First-principles data

Q: What does DFT (PBEsol) give for Ru3Ir (Pm-3m, #221)?
A: The volume is 14 Å³/atom.

Task: estimate the PET-MAD-S 1.6 (machine-learned potential) result for vanadium(III) nitride (VN) (P-62m, #189).
Answer: volume 9 Å³/atom
Experimentally, VN (Fm-3m) has a volume of 8.77 Å³/atom (diffraction).

Q: What does DFT (PBEsol) give for AuGa (P2_13, #198)?
A: The volume is 18 Å³/atom.
Experimentally, AuGa (Pnma) has a volume of 17.14 Å³/atom (diffraction).

Task: estimate the PET-OMAD-S (machine-learned potential) result for MoP (P-6m2) (-1.5% uniaxial strain along [1-100]).
Answer: volume 14 Å³/atom
As measured, unstrained MoP (P-6m2) has a volume of 14.35 Å³/atom (diffraction).

Q: What does DFT (LDA) give for zincblende cadmium(II) telluride?
A: The volume is 33 Å³/atom.
In experiments on it, the volume is 34.01 Å³/atom (diffraction).

Task: estimate the MACE-MPA-0 (machine-learned potential) result for GeSiO4 (I-4, #82).
Answer: volume 16 Å³/atom

Task: estimate the DFT (PBEsol) result for ZrPtGe (F-43m, #216) (-3% uniaxial strain along [110]).
Answer: volume 19 Å³/atom
When unstrained ZrPtGe (Pnma) is measured, the volume is 16.91 Å³/atom (295 K, diffraction).

Q: What does SCAN give for zincblende indium monophosphide?
A: The volume is 26 Å³/atom.
In experiments on InP (F-43m), the volume is 25.41 Å³/atom (diffraction).

Q: What does DFT (r2SCAN) give for PtAu (P4/mmm, #123)?
A: The volume is 16 Å³/atom.

Q: What does DFT (PBEsol) give for ScInGaN3 (P3m1) (+0.75% biaxial strain in the (0001) plane)?
A: The volume is 11 Å³/atom.

Task: estimate the MACE-MPA-0 (machine-learned potential) result for sphalerite zinc monoselenide (-2% uniaxial strain along [111]).
Answer: volume 23 Å³/atom
Experimentally, unstrained ZnSe (F-43m) has a volume of 22.76 Å³/atom (diffraction).

Task: estimate the DFT (PBE) result for body-centered cubic columbium.
Answer: volume 18 Å³/atom
In the lab, it shows a volume of 18.56 Å³/atom (diffraction).